DFT results

Formula  Symmetry  System  expt.  Functional  Remark  Result
MgZn3S4  P3m1  +0.75% biaxial strain in the (0001) plane  -  r2SCAN+D3(BJ)  -  lowest zone-center optical phonon frequency (negative if imaginary) 53.51 cm-1
hexagonal ReNbS4  P-6m2, hexagonal  -  -  LDA  -  atomic volume 17.2 Å³/atom
cubic barium metastannate  -  -1% [001] uniaxial strain  unstrained BaSnO3 (perovskite, Pm-3m): band gap = 3.1 eV  PBE0@PBE  -  calculated electronic band gap 2.78 eV
thiospinel nickel cobalt sulphide  -  +3% [001] uniaxial strain  -  SCAN  -  DOS within ~0.4 eV of EF 0.497 states/eV per atom
tetragonal AgNaClI  P4/mmm, tetragonal  -  -  GGA-PBE  -  atomic volume 28.0 Å³/atom
Ga2PAs  P-4m2  on the lattice of In2PAs  -  PET-OMAD-S (machine-learned potential)  -  Hill shear modulus 31.87 GPa; Hill Young's modulus EH 65.11 GPa; elastic tensor component C11 65.93 GPa; elastic tensor component C12 -3.41 GPa; elastic tensor component C13 4.68 GPa; elastic tensor component C33 60.29 GPa
cubic aluminium antimonide  -  -  shear modulus = 31.9 GPa, Young's modulus = 79.4 GPa (zincblende, isotropic polycrystal average), C11 = 87.69 GPa (single crystal, 298 K), C12 = 44.27 GPa (single crystal, 300 K), C44 = 41.5 GPa (single crystal, 298 K, adiabatic)  GGA-PBE  -  Hill shear modulus 28.74 GPa; Hill Young's modulus EH 72.23 GPa; elastic tensor component C11 76.44 GPa; elastic tensor component C12 35.92 GPa; elastic tensor component C44 36.33 GPa
Hg2BiI  P3m1  -  -  GGA-PBEsol  -  D_calc 9.080 g cm⁻³; mean NN distance 2.937 Å; unit-cell parameter a 4.393 Å; lattice constant c 8.066 Å; mean Bi-site bond distance (CN = 6) 3.006 Å
Mo4S7Se  Cm  -0.8% biaxial strain in the (100) plane  -  PBE+D3(BJ)  -  strain-induced change in total energy 2.151 meV/atom; average in-plane stress (tensile positive) -2.247 GPa
rhombohedral Co3MnLi4O8  R-3m, rhombohedral  -2% isotropic strain within the (0001) plane  -  PET-OMat-S (machine-learned potential)  -  strain-induced change in total energy 7.704 meV/atom; average in-plane stress (tensile positive) -7.599 GPa
trigonal Ge2SbPTe5  P3m1, trigonal  -  -  LDA  doubtful: the gap is so narrow that the bands may be crossed or inverted  calculated min. direct gap 0.193 eV
hexagonal TiSiC2  P63mc, hexagonal  -  -  HSE  -  calculated min. direct gap 2.032 eV
rhombohedral FeTlO3  R-3c, rhombohedral  ferromagnetic  -  GGA-PBE  -  enthalpy of formation -0.86 eV atom⁻¹
hexagonal VMoSe4  P-6m2, hexagonal  -  -  HSE  -  largest local spin magnetic moment μ_spin 1.270 Bohr magnetons
monoclinic ordered Mg0.5Cd0.25Zn0.25O  Pm, monoclinic  -  -  GGA-PBEsol  -  lowest zone-center optical phonon frequency (negative if imaginary) 75.07 cm-1
tetragonal TiSnBa2O6  P4/mmm, tetragonal  -  -  GGA-PBE  -  enthalpy of formation -2.61 eV atom⁻¹
hexagonal GST225  -  +0.5% [1-100] uniaxial strain  unstrained Ge2Sb2Te5 (hexagonal, P-3m1): a = 4.225, c = 17.239 Å; unstrained Ge2Sb2Te5 (trigonal, P-3m1): density = 6.35 g/cm³ (single crystal, X-ray density)  rev-vdW-DF2  -  unit-cell parameter a 4.291 Å; lattice constant c 17.11 Å; D_calc 6.269 g cm⁻³; mean NN distance 3.002 Å; minimum distance from Te to its nearest neighbors 2.988 Å; maximum distance from Te to its first-shell neighbors 3.195 Å
hexagonal ordered Zr0.5Hf0.5N  P-6m2, hexagonal  -  -  GGA-PBE  -  atomic volume 11.9 Å³/atom
rhombohedral AlRuTi5C3  R3m, rhombohedral  +2% [0001] uniaxial strain  -  LDA  -  DOS within ~0.2 eV of EF 0.452 states/eV per atom; strain-induced change in total energy 4.772 meV/atom; uniaxial normal stress (compression negative) 5.981 GPa
B2 CoFe  Pm-3m  -1% uniaxial strain along [110]  unstrained CoFe (Pm-3m): volume = 11.66 Å³/atom (diffraction)  GGA-PBE  -  atomic volume 11.4 Å³/atom
ordered Hf0.5Zr0.5Sn2S6  -  freestanding sheet, +1% uniaxial strain along the shortest lattice vector  -  GGA-PBE  -  effective mass of electrons 0.67 m0
hexagonal ordered W0.25Mo0.75S2  P-6m2, hexagonal  -  -  GGA-PBE  -  calculated min. direct gap 1.599 eV
hexagonal Ru3LaSi2  P6/mmm, hexagonal  -  a = 5.676, c = 3.558 Å (powder XRD at room temperature)  GGA-PBEsol  -  unit-cell parameter a 5.626 Å; lattice constant c 3.575 Å; D_calc 8.443 g cm⁻³; mean NN distance 2.554 Å
orthorhombic iron monoboride  Pnma, orthorhombic  +2.4% [010] uniaxial strain  unstrained FeB (Pnma): band gap = 0 eV (a metal, no gap)  RPBE  -  calculated electronic band gap 0.00 eV